Simulation summary

Be₆OS₅ in P31m, No. 157, biaxially strained by +1.6% in the (0001) plane, cell otherwise fixed by mBEEF -> energy relative to the unstrained cell 5.424 meV/atom, mean in-plane stress, positive in tension 4.262 GPa
Rb2NaCdF6 in Fm-3m by PET-MAD-S 1.6 (machine-learned potential) -> bulk modulus 39 GPa
Ag₂AuIn in P4/mmm, No. 123 by LDA -> density of states within about 0.2 eV of the Fermi level 0.280 states/eV per atom, mean Fermi velocity 12.00 10⁵ m/s
AgCl₃Na₂ in Immm, No. 71, (001) plane strained biaxially by +2% by PBEsol (remark: without LO-TO splitting) -> top optical phonon 176 cm⁻¹
Sr3Ga2O6 in I4/mmm by WC -> mean electron mass 0.32 electron masses
Al₃AsPSb in Cm, No. 8 by PBEsol (remark: doubtful) -> static permittivity 12.1
CsAuO2 in C2/m by r2SCAN -> hole mass (harmonic mean over directions) 1.408 m_e
FNTh in R-3m, No. 166 by r2SCAN -> lattice constant a 4.008 Å, lattice constant c 20.32 Å, density 9.341 g/cm³, mean distance to the nearest neighbour 2.449 Å, mean distance from F to its 10 nearest neighbours 2.736 Å [measured: a = 4.009, c = 20.229 Å]
Li₂Ti in P6/mmm, No. 191 by PBEsol+DMFT -> largest lasting moment of a d shell in the paramagnet 0.455 μB, largest instantaneous moment of a d shell 1.803 μB, mass enhancement of the quasiparticles 1.330
cristobalite-type BPO4 in I-4, at 12 GPa by HSE03 -> calculated band gap 9.89 eV
F₈SrY₂ in C2/m, No. 12, uniaxially strained by -1.5% along [001], zero transverse strain by rev-vdW-DF2 -> energy relative to the unstrained cell 1.525 meV/atom, uniaxial stress, positive in tension -2.352 GPa
AsHgI₃Zn₂ in Pm, No. 6 by PBEsol -> hole mass (harmonic mean over directions) 0.251 m_e, shear modulus (Hill average) 8.49 GPa, Young's modulus (Hill average) 22.13 GPa, highest zone-centre vibration of the computed cell 257.4 cm⁻¹, Poisson's ratio (Hill average) 0.303, longitudinal speed of sound in a polycrystal 2.320 km/s
CoFe₂Sn in F-43m, No. 216 by BEEF-vdW -> density of states within about 0.2 eV of the Fermi level 0.781 states/eV per atom, mean Fermi velocity 3.138 10⁵ m/s, spin polarisation near the Fermi level -38.84 %, shear modulus (Hill average) 59.34 GPa, Young's modulus (Hill average) 157.1 GPa, elastic constant C11 185.2 GPa
TiIrCdAl in F-43m by AK13 -> birefringence (extraordinary less ordinary index) 0.000
AsIn₂Sb in P3m1, No. 156 by PET-OMat-S (machine-learned potential) -> mean lattice thermal conductivity at 300 K 8.185 W/(m K), lattice thermal conductivity across the c axis at 300 K 8.344 W/(m K), lattice thermal conductivity along the c axis at 300 K 7.866 W/(m K), mean lattice thermal conductivity at 300 K with a single isotope of each element 8.207 W/(m K)
CdO₆TeTi in P312, No. 149 by G0W0+BSE -> binding energy of the lowest direct exciton 0.835 eV, energy of the lowest bright exciton 3.849 eV, refractive index at 589 nm with excitons 2.123
Sr2LaRuO6 in R-3 by PBEsol (remark: not the ground state; doubtful: the gap is so narrow that the bands may be inverted) -> mean electron mass 0.76 electron masses
BaBr₆CdSr in Imm2, No. 44 by r2SCAN+SOC -> energy of formation -2.00 eV per atom
AlGa₂InS₄Se₂ in P1, No. 1 by r2SCAN+D3(BJ) -> hole mass (harmonic mean over directions) 0.915 m_e
AlCuMg in Imma, No. 74, 15 GPa by PBEsol -> lowest optical phonon at the zone centre (negative if imaginary) 115.6 cm⁻¹
C₂SiTa₂V in I4mm, No. 107 by HSE06 -> calculated band gap 0.00 eV
AsIn₇P₃Sb₃ in R3m, No. 160 by HSE06 -> calculated band gap 0.00 eV
STeW in R3m, No. 160, (0001) plane strained biaxially by +1% by rev-vdW-DF2 -> calculated band gap 0.20 eV
Cu2TlGaS4 in I-4 by HSE06 -> calculated smallest direct gap 1.061 eV, hole mass (harmonic mean over directions) 0.328 m_e